HSE06 hybrid DFT predicts that the (010) face of AgCa5 [C2/m] (7.7 Å film) has a mean density of states in a window of roughly ±0.2 eV centred on EF of 0.776 states/eV per atom.

vdW-DF2 predicts that an As atom occupying a Ge lattice site (site 1 of 2) in La8Ge5Sn [I-4] (1 in 10) has a mean density of states in a window of roughly ±0.4 eV centred on EF of 0.660 states/eV per atom.

r2SCAN meta-GGA gives a Pd atom occupying a Pt lattice site in NiPtIr2La6 [R3] (1 in 4) a lattice parameter a of 7.206 Å, a unit-cell edge length c of 19.88 Å, an average nearest-neighbor distance at the 7-coordinate dopant site of 3.008 Å and a change in cell volume per atom of -0.082 %.

LDA (VWN) gives the (010) surface of Y2ScAu [Imm2] (12.7 Å film) a mean density of states in a window of roughly ±0.2 eV centred on EF of 1.559 states/eV per atom.

HISS gives the (100) face of CoBaTe2O8 [C2/m] (8.4 Å film) a magnetization M of 0.25 μB per atom.

GGA-PBEsol predicts that the (010) face of Sn4NiLa2 [Amm2] (6.8 Å film) has a surface energy σ of 1.17 J/m2.

r2SCAN meta-GGA predicts that MgCd2ZnO4 [C2/m] has an electron effective mass m* of 0.21 mₑ.

TASK predicts that a B atom occupying a Si lattice site in HfSnSi2O7 [C2] (16.7% B) has a net spin magnetization integrated over the cell of 1 μB and a maximum atom-resolved spin moment of 0.446 μB.

PET-OMat-S (machine-learned potential) predicts that a neutral Se vacancy (site 2 of 2) in RbCrSe2 [R3m] (28-atom cell, from the pure elements) has a defect formation enthalpy ΔHf of 2.67 eV.

GGA-PBEsol predicts that a neutral native Ga interstitial in Ga2Ba4O [P21/m] (28-atom cell, from the pure elements) has a defect formation enthalpy ΔHf of -0.90 eV.

r2SCAN-L gives a Hf atom occupying a Ba lattice site (site 1 of 3) in hexagonal perovskite Ta4Ba5O15 (1 in 5) (remark: doubtful: it includes the strain energy of another functional's geometry) a substitution energy of 4.19 eV.

HSE06 hybrid DFT gives a Ni atom occupying an Au lattice site in AgAuLaGe2 [I-4m2] (20% Ni) a mean density of states in a window of roughly ±0.4 eV centred on EF of 0.248 states/eV per atom.

r2SCAN+D3(BJ) predicts that hafnium tetrachloride [P2/c] has a theoretical density of 3.964 g/cm3, an average nearest-neighbor distance ⟨dNN⟩ of 2.368 Å, a lattice parameter a of 6.286 Å, a cell length b of 7.318 Å, a unit-cell edge length c of 6.168 Å and a β (conventional cell) of 109.0 deg. When it is measured, the density is 3.9 g/cm³ and a = 6.327, b = 7.377, c = 6.2 Å (diffraction, on the paper's own axes).

SCAN+rVV10 predicts that CaMo6S8 [R-3] has a mean density of states in a window of roughly ±0.4 eV centred on EF of 0.512 states/eV per atom.

r2SCAN meta-GGA gives the (10-10) face of Al3RhRu2 [P-3m1] (18.2 Å film) an average nearest-neighbor distance ⟨dNN⟩ of 2.547 Å, a geometric slab thickness excluding atomic radii of 16.90 Å and a min. internuclear distance of 2.485 Å.

HSE06 hybrid DFT predicts that the (010) face of Au3Sb2 [Pbam] (16.8 Å film) has an E_vac − EF of 4.65 eV.